YPd<sub>3</sub>Au<sub>4</sub> [C2/m, No. 12], neutral native Y interstitial (Y<sub>i</sub>), 32-atom cell; HSE06 (remark: doubtful: a label or description may not fit the structure that was computed); density of states within about 0.4 eV of the Fermi energy: 0.293 states/eV per atom
Li4SSe [P4/mmm], (101) surface, 10.0 Å film; PBEsol; electron affinity (EA): 1.31 eV
Ti<sub>2</sub>SnN [R3m, No. 160], (11-20) face, 6.1 Å film; PBEsol; surface energy σ: 1.78 J m-2
Sc<sub>3</sub>Zn<sub>2</sub>Ga [P-3m1, No. 164], neutral Zn-site vacancy (V<sub>Zn</sub>), 36-atom cell; optPBE-vdW; density of states within about 0.4 eV of the Fermi energy: 0.816 states/eV per atom
MnGe (manganese monogermanide) [P6/mmm, No. 191], (10-10) face, 7.2 Å film; r2SCAN+rVV10; density of states within about 0.2 eV of the Fermi energy: 0.528 states/eV per atom; spin polarisation near the Fermi level: -7.99 %; maximum site-projected spin moment: 3.123 μ_B
Ir4Ni2Pd3 [Immm]; HSE06; enthalpy of formation: 0.19 eV atom⁻¹
AuSb<sub>3</sub>Se<sub>3</sub> [P2<sub>1</sub>/m, No. 11], Si incorporated on the Sb sublattice (Si<sub>Sb</sub>) (next to 2 Au and 3 Se), 1 in 12; PBEsol; energy of substitution: 0.28 eV
ScAlTa2O8 [P2/m], Zn substituting for Al, 1 in 4; r²SCAN (remark: doubtful); total spin moment per cell: 0.320 μ_B; maximum site-projected spin moment: 0.019 μ_B
HfS<sub>2</sub> (hafnium disulfide) [R-3m, No. 166]; rVV10; V/N: 23.0 Å3/atom
ordered GaP<sub>0.8</sub>Sb<sub>0.2</sub> [Cm, No. 8]; SevenNet-0 (machine-learned potential); enthalpy of formation: -0.35 eV atom⁻¹
V<sub>3</sub>TeSe<sub>5</sub> [Cm, No. 8]; rev-vdW-DF2; V/N: 20.2 Å3/atom
Sr2RuH6 [Fm-3m]; HSE06; V/N: 12.1 Å3/atom; vs experiment: volume = 12.19 Å³/atom (diffraction)
Sr<sub>2</sub>PtIn<sub>6</sub> [P-3m1, No. 164]; r²SCAN; lattice parameter along the a axis: 6.618 Å; length of lattice vector c: 6.215 Å; density: 7.461 g/cm^3; ⟨d<sub>NN</sub>⟩: 2.910 Å; minimum interatomic distance: 2.762 Å
TiRh3 [Pm-3m], Re substituting for Ti, 1 in 8; r2SCAN+SOC; energy of substitution: 1.74 eV
HHgOF [P212121], Zn substituting for Hg, 1 in 8; rVV10; energy of substitution: -2.39 eV
ordered PbSn<sub>4</sub>Se<sub>0.5</sub>S<sub>0.5</sub>Te<sub>4</sub> [Cmmm, No. 65]; r²SCAN; V/N: 31.6 Å3/atom
Hf<sub>3</sub>Ta<sub>4</sub>NbC<sub>8</sub> [Cm, No. 8]; HSE12; density of states within about 0.4 eV of the Fermi energy: 0.219 states/eV per atom
Na<sub>2</sub>PtS<sub>2</sub> [Immm, No. 71], (100) face, 10.6 Å film; LDA (remark: doubtful: it includes the strain energy of another functional's geometry); surface energy σ: 1.34 J m-2
Hf<sub>2</sub>MoPt [P4/mmm, No. 123]; N12; density of states within about 0.4 eV of the Fermi energy: 0.679 states/eV per atom
Si<sub>8</sub>CGe<sub>7</sub> [Pmm2, No. 25]; PBEsol; density of states within about 0.4 eV of the Fermi energy: 0.093 states/eV per atom
CrMoF<sub>6</sub> [R-3, No. 148], vanadium incorporated on the Mo sublattice, 1 in 4; r2SCAN+rVV10; total spin moment per cell: 23 μ_B; maximum site-projected spin moment: 2.616 μ_B
niobium gallium carbide MAX phase, Pb incorporated on the Nb sublattice (Pb<sub>Nb</sub>), 1 in 16; r²SCAN; density of states within about 0.4 eV of the Fermi energy: 0.418 states/eV per atom
Y<sub>2</sub>Zn<sub>2</sub>Pb [P4/mbm, No. 127]; PET-OMat-S (machine-learned potential); enthalpy of formation: -0.43 eV atom⁻¹
CaZrP2 [R-3m]; HSE12s; density of states within about 0.4 eV of the Fermi energy: 0.091 states/eV per atom
ordered K<sub>0.5</sub>Na<sub>0.5</sub>TlO [Cm, No. 8]; PBEsol; speed of sound (shear waves, polycrystal): 1.391 km/s; Debye temperature (elastic): 165.8 K
NaHgSe [C2/m, No. 12], neutral Na on the Hg site (Na<sub>Hg</sub>), 24-atom cell; HSE06; calculated HOMO-LUMO energy gap ΔE<sub>HL</sub>: 0.964 eV; total spin moment per cell: 1 μ_B; maximum site-projected spin moment: 0.325 μ_B
IrPt4Ni5 [P4/mmm], (101) surface, 10.6 Å film; PET-OMat-S (machine-learned potential); surface energy σ: 2.20 J m-2
L12 TaCo<sub>3</sub>; vdW-DF3-opt1; density of states within about 0.4 eV of the Fermi energy: 1.116 states/eV per atom
MgPt5Ga [P4/mmm], neutral Mg vacancy, 28-atom cell, from the pure elements; SevenNet-0 (machine-learned potential); defect formation energy: 3.57 eV
pyroxene-type BiGaO<sub>3</sub>, Hf incorporated on the Bi sublattice (Hf<sub>Bi</sub>), 1 in 8; r²SCAN; total spin moment per cell: 1 μ_B; maximum site-projected spin moment: 0.120 μ_B
RbMo3Se3 (0001) [P63/m], film 4.5 angstroms in thickness; LDA; IP: 4.59 eV
Hf<sub>2</sub>Ta<sub>2</sub>AlC<sub>3</sub> [P6<sub>3</sub>/mmc, No. 194]; LDA (VWN); density of states within about 0.4 eV of the Fermi energy: 0.258 states/eV per atom